First-principles data

Crystal	Space group	System	Method	Remark	Result	experiment
tetragonal BeZn3S4 (beryllium zinc sulfide)	I-42m	-	r2SCAN-L	-	calculated largest energy gap near the Fermi level 3.079 eV; calculated energy gap between occupied and unoccupied states 3.079 eV	-
tetragonal GaPSe4	P-42c	As_Se defect, sublattice concentration 1/32	HSE06+D3	-	calculated largest energy gap near the Fermi level 1.151 eV; calculated energy gap between occupied and unoccupied states 0.959 eV; net spin magnetisation per cell 1 μB; highest spin magnetic moment among all atomic sites 0.169 μB	-
monoclinic BeCdZn2S4 (beryllium cadmium zinc sulfide)	Cm	neutral V_Be defect (site 2 of 2), periodic cell with 32 atoms	hybrid DFT (HSE06)	-	calculated largest energy gap near the Fermi level 2.134 eV; calculated energy gap between occupied and unoccupied states 0.561 eV; net spin magnetisation per cell 2 μB; highest spin magnetic moment among all atomic sites 0.400 μB	-
monoclinic HfTiGe2O8	P2	-	B3LYP	-	calculated largest energy gap near the Fermi level 4.592 eV; calculated energy gap between occupied and unoccupied states 4.592 eV	-
ilmenite-type ZnTiO3	R-3	Hg_Zn defect, sublattice concentration 1/8	HISS	-	calculated largest energy gap near the Fermi level 5.266 eV; calculated energy gap between occupied and unoccupied states 5.266 eV	undoped ZnTiO3 (R-3): band gap = 3.06 eV
monoclinic Cd3HgZn4S8 (cadmium mercury zinc sulfide)	Pm	Al_Cd defect (site 3 of 3), sublattice concentration 1/6	DFT-LDA	-	calculated largest energy gap near the Fermi level 0.927 eV; calculated energy gap between occupied and unoccupied states 0.000 eV	-
monoclinic Ag2ZnSiS4	Pc	Cl_S defect (site 2 of 4), sublattice concentration 1/16	DFT (PBEsol)	-	calculated largest energy gap near the Fermi level 1.418 eV; calculated energy gap between occupied and unoccupied states 0.000 eV	undoped Ag2ZnSiS4 (Pc): optical gap = 3.28 eV
CdSiP2	I-42d	Pd substituting for Cd, 1 in 10	hybrid DFT (HSE06)	-	calculated largest energy gap near the Fermi level 1.007 eV; calculated energy gap between occupied and unoccupied states 1.007 eV	undoped CdSiP2 (chalcopyrite, I-42d): band gap = 2.2 eV (0 K)
trigonal Pb2CdSeTe2	P3m1	-	hybrid DFT (HSE06)	-	calculated largest energy gap near the Fermi level 0.711 eV; calculated energy gap between occupied and unoccupied states 0.711 eV	-
monoclinic Sc4InAlN6 (scandium indium aluminum nitride)	Pm	neutral V_N defect (next to 2 Al, 1 In and 3 Sc), periodic cell with 24 atoms	optB88-vdW	-	calculated largest energy gap near the Fermi level 0.655 eV; calculated energy gap between occupied and unoccupied states 0.000 eV	-
tetragonal KAlSiO4	I-4	-	TASK	-	calculated largest energy gap near the Fermi level 7.906 eV; calculated energy gap between occupied and unoccupied states 7.906 eV	-
2H-CuAlO2	P6_3/mmc	Na_Cu defect, x_Na = 12.5%	hybrid DFT (HSE06)	-	calculated largest energy gap near the Fermi level 3.233 eV; calculated energy gap between occupied and unoccupied states 3.233 eV	-
monoclinic Sr6SeTe5	C2/m	Bi_Te defect (site 1 of 3), sublattice concentration 1/15	evGW0@r2SCAN	doubtful	calculated largest energy gap near the Fermi level 1.139 eV	-
B-V2O5	C2/c	-	B3PW91	-	calculated largest energy gap near the Fermi level 3.089 eV; calculated energy gap between occupied and unoccupied states 3.089 eV	V2O5 (Pmmn): band gap = 2.06 eV (powder, diffuse reflectance)
monoclinic Ti3SiO8	Pm	vanadium replacing Ti (site 3 of 3), sublattice concentration 1/6	DFT (r2SCAN)	doubtful	calculated largest energy gap near the Fermi level 1.969 eV	-
monoclinic TiMnO4 (titanium manganese oxide)	P2/c	neutral Mn_Ti defect, periodic cell with 24 atoms	BEEF-vdW	not the ground state	calculated largest energy gap near the Fermi level 0.571 eV; calculated energy gap between occupied and unoccupied states 0.571 eV	-
rhombohedral InGaZnO4 (indium gallium zinc oxide)	R3m	Mg_Ga defect, sublattice concentration 1/4	hybrid DFT (HSE06)	-	calculated largest energy gap near the Fermi level 2.911 eV; calculated energy gap between occupied and unoccupied states 0.000 eV; net spin magnetisation per cell 1 μB; highest spin magnetic moment among all atomic sites 0.162 μB	undoped InGaZnO4 (R-3m): band gap = 3.5 eV (single crystal)
hexagonal LiO	P6_3/mmc	-	LDA+U	-	calculated largest energy gap near the Fermi level 2.042 eV; calculated energy gap between occupied and unoccupied states 2.042 eV	optical gap = 3.0 eV (powder, 295 K, UV/Vis diffuse reflectance)
rhombohedral Sr2AsCl	R-3m	neutral As_i defect, periodic cell with 28 atoms	hybrid DFT (HSE06)	-	calculated largest energy gap near the Fermi level 1.343 eV; calculated energy gap between occupied and unoccupied states 0.533 eV; net spin magnetisation per cell 1 μB; highest spin magnetic moment among all atomic sites 0.206 μB	-
rhombohedral Ba3V2O8 (barium vanadium oxide)	R-3m	-	PBE0-1/3	-	calculated largest energy gap near the Fermi level 7.091 eV; calculated energy gap between occupied and unoccupied states 7.091 eV	optical gap = 4.0 eV (rhombohedral, fundamental absorption boundary, optical absorption)
triclinic CdHg5S6 (cadmium mercury sulfide)	P1	neutral Hg_S defect (next to 2 Hg), periodic cell with 24 atoms	HSE06+D3(BJ)	-	calculated largest energy gap near the Fermi level 0.891 eV; calculated energy gap between occupied and unoccupied states 0.891 eV	-
orthorhombic Sc2InGaN4 (scandium indium gallium nitride)	Pmmm	C_N defect (next to 2 Ga and 4 Sc), sublattice concentration 1/16	rMS-RPBEl	-	calculated largest energy gap near the Fermi level 0.252 eV; calculated energy gap between occupied and unoccupied states 0.000 eV	-
tetragonal CuAlTe2 (copper aluminum telluride)	I-42d	Ge_Te defect, x_Ge = 6.25%	hybrid DFT (HSE06)	doubtful: this method may have relaxed the cell to another structure than the given one	calculated largest energy gap near the Fermi level 1.095 eV; calculated energy gap between occupied and unoccupied states 0.826 eV	undoped CuAlTe2 (I-42d): band gap = 2.06 eV
MoTe2	P-6m2	-	DFT (r2SCAN)	-	calculated largest energy gap near the Fermi level 0.976 eV; calculated energy gap between occupied and unoccupied states 0.976 eV	MoTe2 (phase not stated): band gap = 1.0 eV (approximate)
monoclinic In3GaAl3N7 (indium gallium aluminum nitride)	Cm	-	HISS	-	calculated largest energy gap near the Fermi level 2.884 eV; calculated energy gap between occupied and unoccupied states 2.884 eV	-
MgSnC2O6	R-3	Ge substituting for C, 1 in 14	r2SCAN+rVV10	-	calculated largest energy gap near the Fermi level 3.803 eV; calculated energy gap between occupied and unoccupied states 3.803 eV	-
rhombohedral FrBe2BO3F2	R32	-	hybrid DFT (HSE06)	-	calculated largest energy gap near the Fermi level 7.312 eV; calculated energy gap between occupied and unoccupied states 7.312 eV	-
cubic AuInCr4S8 (gold indium chromium sulfide)	F-43m	-	hybrid DFT (HSE06)	-	calculated largest energy gap near the Fermi level 0.972 eV; calculated energy gap between occupied and unoccupied states 0.972 eV; highest spin magnetic moment among all atomic sites 3.088 μB	-
monoclinic Ga2Al2PAs3	Cm	Se_As defect (site 4 of 4), sublattice concentration 1/12	hybrid DFT (HSE06)	-	calculated largest energy gap near the Fermi level 1.888 eV; calculated energy gap between occupied and unoccupied states 0.000 eV	-
orthorhombic Ga8P6AsSb	Amm2	neutral V_Ga defect (next to 3 P and 1 Sb), periodic cell with 32 atoms	r2SCAN+D3(BJ)	-	calculated largest energy gap near the Fermi level 0.689 eV; calculated energy gap between occupied and unoccupied states 0.000 eV	-
Ga5P2As2Sb	C2	-	hybrid DFT (HSE06)	-	calculated largest energy gap near the Fermi level 1.676 eV; calculated energy gap between occupied and unoccupied states 1.676 eV	-
orthorhombic Ba2SrO3 (barium strontium oxide)	Immm	-	PBEsol+D3	-	calculated largest energy gap near the Fermi level 2.061 eV; calculated energy gap between occupied and unoccupied states 2.061 eV	-